{"compound": "Co3KCs2F9", "space_group": "P63/mmc", "method": "PBE+U", "magnetic moment [μB/atom]": 0.60}
{"compound": "ordered Mn3Ge0.5Si0.5", "space_group": "P4/mmm", "method": "PBE", "remark": "not the ground state", "magnetic moment [μB/atom]": 1.31}
{"compound": "Co2SiO4", "space_group": "Fd-3m", "system": "spins alternating (001) planes", "method": "PBEsol", "magnetic moment [μB/atom]": 0.00}
{"compound": "Sn2Co3Ag3", "space_group": "R3m", "method": "PBE", "magnetic moment [μB/atom]": 0.34}
{"compound": "WCoAs8", "space_group": "P-31c", "method": "PBE", "magnetic moment [μB/atom]": 0.00}
{"compound": "SnZnFe4W2", "space_group": "R-3m", "system": "spins antiparallel between neighbouring (10-10) planes", "method": "r2SCAN", "magnetic moment [μB/atom]": 0.00}
{"compound": "MnCo6Pt", "space_group": "P4/mmm", "system": "+1.5% biaxial strain in the (100) plane, other dimensions held", "method": "LDA", "magnetic moment [μB/atom]": 1.17}
{"compound": "MnBPO5", "space_group": "P3121", "method": "PBE+U", "magnetic moment [μB/atom]": 0.21}
{"compound": "rhodochrosite (MnCO3)", "space_group": "R-3c", "system": "-1% uniaxial strain parallel to [11-20]", "method": "PBE+U", "magnetic moment [μB/atom]": 0.00}
{"compound": "stannite Cu2MnSnS4", "space_group": "I-42m", "method": "LDA", "magnetic moment [μB/atom]": 0.59, "expt.": "saturation moment per atom = 0.5875 μB (in a saturating field, 1.4 K, vibrating-sample magnetometry)"}
{"compound": "AuCo3", "space_group": "Pm-3m", "method": "PBEsol", "magnetic moment [μB/atom]": 1.27}
{"compound": "Ni2TiNaF10", "space_group": "Fdd2", "method": "r2SCAN", "magnetic moment [μB/atom]": 0.21}
{"compound": "CoRh", "space_group": "P63/mmc", "method": "PBEsol", "magnetic moment [μB/atom]": 1.14}
{"compound": "V2LiO4", "space_group": "Imma", "method": "PBE+U", "magnetic moment [μB/atom]": 0.43}
{"compound": "MnHg2Sn2", "space_group": "Fmmm", "method": "PBEsol", "magnetic moment [μB/atom]": 0.18}
{"compound": "rutile FeF2", "space_group": "P42/mnm", "system": "-1% biaxial strain in the (001) plane", "method": "r2SCAN", "magnetic moment [μB/atom]": 0.00, "expt.": "FeF2 (amorphous): saturation moment per atom = 1.3 μB (film, approximate; saturated at high field, below 21 K, magnetization)"}
{"compound": "spinel Co2TiO4", "space_group": "Fd-3m", "method": "HSE06", "magnetic moment [μB/atom]": 0.86}
{"compound": "PbRuFe2", "space_group": "Fm-3m", "system": "cell parameters taken from Fe2RuGa", "method": "LDA", "magnetic moment [μB/atom]": 0.92}
{"compound": "InV3Li2O8", "space_group": "C2/m", "method": "PBE+U", "magnetic moment [μB/atom]": 0.29}
{"compound": "CdCl2-type NiCl2", "space_group": "R-3m", "method": "HSEsol", "magnetic moment [μB/atom]": 0.67}
{"compound": "Sr2ZnReO6", "space_group": "Fm-3m", "method": "PBE", "magnetic moment [μB/atom]": 0.10}
{"compound": "LaTiO3", "space_group": "P3m1", "system": "on the lattice of LaYO3", "method": "LDA", "magnetic moment [μB/atom]": 0.16, "expt.": "unstrained LaTiO3 (phase not stated): saturation moment per atom = 0.0014 μB (polycrystal, 4.2 K, weak ferromagnet, approximate value)"}
{"compound": "VMn3Li2O8", "space_group": "Cmc21", "method": "PBE+U", "magnetic moment [μB/atom]": 0.86}
{"compound": "L10 CoNi", "method": "WC+SOC", "magnetic moment [μB/atom]": 1.14, "expt.": "CoNi (alloy, Fm-3m): saturation moment per atom = 1.235 μB (magnetic induction)"}